- InAl2P2As (space group Cm): MS-B86bl volume 23 Å³/atom
- Cd4Zn2STe5 (space group P3m1): Stillinger-Weber (force field) volume 30 Å³/atom
- Rh3AgGa2 (space group P4/mmm): r²SCAN+SOC volume 14 Å³/atom
- MgCuAl (space group Imma): EAM (force field) volume 17 Å³/atom
- MgZn5CdSe7 (space group Cm): LDA volume 23 Å³/atom
- K2Na2SiO4 (space group C2/m): r²SCAN+D3(BJ) volume 13 Å³/atom
- ordered Ba0.5Sr0.5WO4 (space group I-4): r2SCAN volume 16 Å³/atom
- Fe3Co4Ge (space group P4/mmm): HSE06 volume 12 Å³/atom
- Al3NPAs (space group P3m1), +2% uniaxial strain along [1-100]: CAM-B3LYP volume 18 Å³/atom
- CsZn2 (space group Imma): LDA volume 33 Å³/atom
- Pt (space group Fm-3m): PBEsol volume 15 Å³/atom; vs observed: volume 15.08 Å³/atom (diffraction)
- Hf2ZrSeTe5 (space group P3m1), at 2 GPa: rVV10 volume 29 Å³/atom
- Ta2V3Cr (space group R-3m): PBEsol volume 14 Å³/atom
- HgCu4 (space group I4/m): r2SCAN volume 13 Å³/atom
- Mg5Se2Te3 (space group R3m): LDA volume 30 Å³/atom
- CuInAl3GaO8 (space group R3m): HSE06 volume 10 Å³/atom
- ordered InP0.25As0.75 (space group P3m1): r2SCAN volume 28 Å³/atom
- CdAu2Sn (space group Pm): SevenNet-l3i5 (machine-learned potential) (remark: doubtful: it relaxed to a cell whose proportions differ from the given one's by over 8%) volume 22 Å³/atom
- ScRhNiCd (space group F-43m): vdW-DF-cx volume 16 Å³/atom
- ScGaCO (space group R-3m): r2SCAN volume 12 Å³/atom
- TiMo2Zr6N3 (space group C2/m): PBEsol volume 16 Å³/atom
- ordered CsNa1.5Li0.5P (space group Pm): PET-OMat-S (machine-learned potential) volume 31 Å³/atom
- Lu6TeS12 (space group R-3): PBEsol volume 22 Å³/atom
- Na2ScBO4 (space group I-4): r2SCAN volume 12 Å³/atom
- Hf3Co6AlIn2 (space group Immm): MACE-MPA-0 (machine-learned potential) volume 15 Å³/atom
- KNS3 (space group R3m): r²SCAN+SOC volume 24 Å³/atom
- AuAg3In2 (space group Pm): PBEsol volume 18 Å³/atom
- Zn6S3Se2Te (space group P3m1): Stillinger-Weber (force field) volume 23 Å³/atom
- AlClI2 (space group P1): rVV10 volume 32 Å³/atom
- AgCuHgGeSe4 (space group I-4), +0.5% biaxial strain in the (100) plane: LDA volume 24 Å³/atom
- LiRbTe (space group F-43m): LDA volume 37 Å³/atom
- Ag3In (space group I4/mmm): LDA volume 17 Å³/atom; vs observed: Ag3In (Pm-3m): volume 17.79 Å³/atom (diffraction)